MACE-MPA-0+D3(BJ) (machine-learned potential) run on NdHI2 (R3m) (remark: not the ground state) finished: ΔHf = -1.55 eV/atom
WC run on Ni3Cd (I4/mmm), NSP calculation finished: calculated E_gap = 0.00 eV
M06-SX run on Hf2Zr2Se7Te (Pm) finished: calculated E_gap = 0.59 eV
DFT-PBEsol run on LiZrPdIn (P4/nmm) finished: density of states N(E) averaged over approximately EF ± 0.2 eV = 0.431 states/eV per atom
DFT-HSE06 run on Sr3Sc4O9 (R3) finished: calculated E_gap = 5.17 eV
vdW-DF2 run on PdNiAuIn (Pmmm) finished: volume = 17.9 A^3/atom
r2SCAN+rVV10 run on rutile-type RuO2, (001) biaxial strain, ε = -3% finished: density of states N(E) averaged over approximately EF ± 0.2 eV = 0.464 states/eV per atom
MACE-MPA-0 (machine-learned potential) run on NbW2AgAl5 (C2), (100) biaxial strain, ε = +1% finished: volume = 16.0 A^3/atom
HSE06+D3(BJ) run on CAl4Cl6O (R3m) finished: calculated Eg^dir = 3.346 eV
N12 run on Sr2CaB2Se6 (C2/m) finished: ΔHf = -0.97 eV/atom
r2SCAN+D3(BJ) run on BeCu2SiS4 (Aem2) finished: volume = 16.3 A^3/atom
DFT-HSE06 run on PdF2-type NiF2 (Pa-3), spins parallel finished: net magnetic moment μ = 0.67 μB/atom
DFT (LDA) run on C4H8N10O8 (P-1), at 4.5 gigapascals finished: effective mass of electrons = 3.05 m_e
PET-MAD-S 1.6 (machine-learned potential) run on Zr3Pd4Sb4 (I-42m) finished: shear modulus (VRH average) = 38.13 GPa, E_Hill = 101.6 GPa, elastic constant C11 = 141.1 GPa, elastic constant C12 = 85.01 GPa, elastic constant C13 = 80.29 GPa, elastic constant C33 = 138.7 GPa
DFT (LDA) run on Ca2MnI6 (P-31m), at 1 gigapascals finished: highest spin moment of any atom = 4.215 μB
DFT-HSE06 run on IrNi5 (P-62m) finished: net magnetic moment μ = 0.79 μB/atom
DFT-PBEsol run on YPO4 (P6222) finished: volume = 20.4 A^3/atom; vs lab value: YPO4 (I41/amd): volume 11.94 Å³/atom (diffraction)
DFT-r2SCAN run on CoZrO3 (R-3) finished: ΔHf = -2.58 eV/atom
DFT (LDA) run on AuCuIn (P-6m2) finished: density of states N(E) averaged over approximately EF ± 0.4 eV = 0.269 states/eV per atom
DFT (LDA) run on MgCdS2 (P3m1) finished: volume = 22.9 A^3/atom
EAM (force field) run on Pt2Cu3Au3 (Pm), Pm-type order, 43% pairs of dissimilar atoms finished: shear modulus (VRH average) = 40.74 GPa, E_Hill = 113.0 GPa, configurational energy relative to the ordered P2/m structure containing 67% unlike pairs = 66.91 meV atom⁻¹, ν (Hill average) = 0.387, longitudinal sound velocity vl (polycrystalline) = 3.652 km/s, polycrystalline transverse sound velocity = 1.567 km/s
MS-B86bl run on Pt3Ni (P4/mmm), +0.8% [001] uniaxial strain finished: volume = 14.0 A^3/atom
DFT-r2SCAN run on NbMoCu3Al3 (Pmm2), ε = +2.4% along [001], all other strain components zero finished: average nearest-neighbor distance ⟨dNN⟩ = 2.631 Å, smallest first-neighbour distance of aluminum = 2.538 Å, d_max from Al to its first coordination shell = 3.094 Å
rSCAN run on Cs2N3I (P4/mbm) (remark: doubtful) finished: hole conductivity effective mass (directional harmonic mean) = 4.382 m_e
MVS run on MgAlInGeO6 (R3) finished: effective mass of electrons = 0.32 m_e
SCAN+rVV10 run on Sr2CdH6 (I4/mmm) finished: effective mass of electrons = 0.45 m_e
DFT-r2SCAN run on Fe7Pd9 (I4/mmm) (remark: not the ground state) finished: density = 9.934 g/cc, average nearest-neighbor distance ⟨dNN⟩ = 2.606 Å, cell parameter a = 8.035 Å, cell length c = 6.984 Å, mean distance d_avg of the 12 nearest atoms from the Fe site = 2.722 Å
GLLB-SC run on Cd3Zn3Se5Te (P3m1), (0001) biaxial strain, ε = +1.6% finished: effective mass of electrons = 0.10 m_e
r2SCAN+rVV10+SOC run on Si4CGe3 (P3m1) finished: calculated E_gap = 0.00 eV
DFT-r2SCAN run on NbMoS4 (R3m) (remark: doubtful: the average over energy may be far from the value at the Fermi level itself, and can even change the other way) finished: density of states N(E) averaged over approximately EF ± 0.2 eV = 0.439 states/eV per atom
HISS run on NbZrW2C4 (P2/m) finished: density of states N(E) averaged over approximately EF ± 0.2 eV = 0.260 states/eV per atom
r2SCAN+D3(BJ) run on C4Cl4S3 (P-1), at 1 gigapascals finished: calculated Eg^dir = 1.989 eV